ZnPd3 (Imm2); DFT-PBEsol; calculated density 11.22 g cm⁻³; nearest-neighbor distance averaged over all atoms 2.565 Å; lattice constant a 2.895 Å; unit-cell edge length b 8.838 Å; c 4.451 Å; ⟨d⟩ from the Pd site to its 12 NNs 2.769 Å
Cd2Mg2SSe2Te (Amm2); DFT-r2SCAN; calculated density 4.351 g cm⁻³; nearest-neighbor distance averaged over all atoms 2.570 Å; lattice constant a 4.302 Å; unit-cell edge length b 8.629 Å; c 12.15 Å; ⟨d⟩ from the Mg site to its 4 NNs 2.604 Å
Cd2SnZn2Te5 (Cc); DFT-PBEsol; calculated density 5.755 g cm⁻³; nearest-neighbor distance averaged over all atoms 2.693 Å; lattice constant a 8.040 Å; unit-cell edge length b 22.82 Å; c 7.493 Å; conventional unit cell angle β 110.9 °
GaInLi2SSe3 (P1); DFT-HSE06; calculated density 4.061 g cm⁻³; nearest-neighbor distance averaged over all atoms 2.400 Å; lattice constant a 5.822 Å; unit-cell edge length b 5.884 Å; c 6.918 Å; ⟨d⟩ from the Ga site to its 4 NNs 2.384 Å
HfGe2SiO8 (Immm); DFT-r2SCAN; calculated density 6.787 g cm⁻³; nearest-neighbor distance averaged over all atoms 1.848 Å; lattice constant a 5.859 Å; unit-cell edge length b 6.222 Å; c 6.441 Å; ⟨d⟩ from the Ge site to its 6 NNs 1.909 Å
Ti2TaS2Se4 (P3m1); r²SCAN+D3(BJ); calculated density 5.575 g cm⁻³; nearest-neighbor distance averaged over all atoms 2.529 Å; lattice constant a 3.415 Å; c 19.37 Å; ⟨d⟩ from the Ti site to its 6 NNs 2.549 Å
Y3Ni4Ge4 (Immm); DFT-r2SCAN; calculated density 7.178 g cm⁻³; nearest-neighbor distance averaged over all atoms 2.596 Å; lattice constant a 4.071 Å; unit-cell edge length b 6.685 Å; c 13.47 Å; ⟨d⟩ from the Ni site to its 5 NNs 2.508 Å
Zr4P (Pm-3m); DFT-r2SCAN; calculated density 5.548 g cm⁻³; nearest-neighbor distance averaged over all atoms 2.659 Å; lattice constant a 4.912 Å; ⟨d⟩ from the P site to its 6 NNs 2.456 Å
BaRh2Bi2 (I4/mmm); DFT-r2SCAN; calculated density 9.526 g cm⁻³; nearest-neighbor distance averaged over all atoms 2.876 Å; lattice constant a 4.450 Å; c 13.40 Å; ⟨d⟩ from the Bi site to its 4 NNs 2.682 Å
BaOsPtO6 (P-31c); DFT-r2SCAN; calculated density 7.448 g cm⁻³; nearest-neighbor distance averaged over all atoms 2.032 Å; lattice constant a 5.313 Å; c 11.29 Å; ⟨d⟩ from the Os site to its 6 NNs 1.943 Å
AuIrF6 (R-3); DFT-PBEsol; calculated density 7.476 g cm⁻³; nearest-neighbor distance averaged over all atoms 1.977 Å; lattice constant a 5.094 Å; c 14.92 Å; ⟨d⟩ from the Ir site to its 6 NNs 1.932 Å
TaAsS (P4/nmm); DFT-r2SCAN; calculated density 9.224 g cm⁻³; nearest-neighbor distance averaged over all atoms 2.618 Å; lattice constant a 3.811 Å; c 7.139 Å; ⟨d⟩ from the S site to its 5 NNs 2.776 Å
bcc platinum; DFT-PBEsol; calculated density 21.38 g cm⁻³; nearest-neighbor distance averaged over all atoms 2.700 Å; lattice constant a 3.118 Å; ⟨d⟩ from the Pt site to its 8 NNs 2.700 Å; vs experiment: Pt (cubic, Fm-3m): density = 21450 kg/m³ (293 K)
InMg2NaSe4 (C2); DFT-PBEsol; calculated density 3.718 g cm⁻³; nearest-neighbor distance averaged over all atoms 2.602 Å
TaCu2 (Fmmm); DFT-r2SCAN; calculated density 12.41 g cm⁻³; nearest-neighbor distance averaged over all atoms 2.569 Å; lattice constant a 3.927 Å; unit-cell edge length b 3.932 Å; c 10.67 Å; ⟨d⟩ from the Ta site to its 12 NNs 2.752 Å
Sn3Cd4S3Se4 (R3m); DFT-PBEsol; calculated density 6.316 g cm⁻³; nearest-neighbor distance averaged over all atoms 2.818 Å; lattice constant a 4.011 Å; c 68.93 Å; ⟨d⟩ from the Cd site to its 6 NNs 2.789 Å
Bi8TeSe3P2 (Pm); r²SCAN+D3(BJ); calculated density 8.512 g cm⁻³; nearest-neighbor distance averaged over all atoms 2.921 Å; lattice constant a 7.192 Å; unit-cell edge length b 4.204 Å; c 13.66 Å; conventional unit cell angle β 97.70 °
Hg3CdS4 (Amm2); DFT-HSE06; calculated density 6.733 g cm⁻³; nearest-neighbor distance averaged over all atoms 2.562 Å
zinc-blende mercury(II) oxide; DFT-PBEsol; calculated density 10.14 g cm⁻³; nearest-neighbor distance averaged over all atoms 2.258 Å; lattice constant a 5.215 Å; minimum nearest-neighbour distance for Hg 2.258 Å; vs experiment: HgO (montroydite, orthorhombic, Pnma): density = 11.14 g/cm³
B1 magnesium sulfide; DFT-HSE06; calculated density 2.672 g cm⁻³; nearest-neighbor distance averaged over all atoms 2.597 Å; lattice constant a 5.194 Å; minimum nearest-neighbour distance for Mg 2.597 Å; vs experiment: density = 2.68 g/cm³ (cubic, 298 K), a = 5.21 Å (powder, X-ray diffraction)
ZnCd3Se4 (C2/m); DFT-r2SCAN; calculated density 6.718 g cm⁻³; nearest-neighbor distance averaged over all atoms 2.668 Å; lattice constant a 13.17 Å; unit-cell edge length b 3.984 Å; c 6.891 Å; conventional unit cell angle β 100.7 °
TiHfSe4 (C2); r²SCAN+D3(BJ); calculated density 6.367 g cm⁻³; nearest-neighbor distance averaged over all atoms 2.567 Å; lattice constant a 12.65 Å; unit-cell edge length b 7.307 Å; c 13.77 Å; conventional unit cell angle β 117.3 °
TaCoIr (Pmma); DFT-r2SCAN; calculated density 17.06 g cm⁻³; nearest-neighbor distance averaged over all atoms 2.630 Å; lattice constant a 3.815 Å; unit-cell edge length b 3.746 Å; c 11.77 Å
Hf3Co2Ni3 (P-62m); DFT-r2SCAN; calculated density 12.01 g cm⁻³; nearest-neighbor distance averaged over all atoms 2.523 Å; lattice constant a 6.324 Å; c 3.311 Å; ⟨d⟩ from the Ni site to its 12 NNs 2.775 Å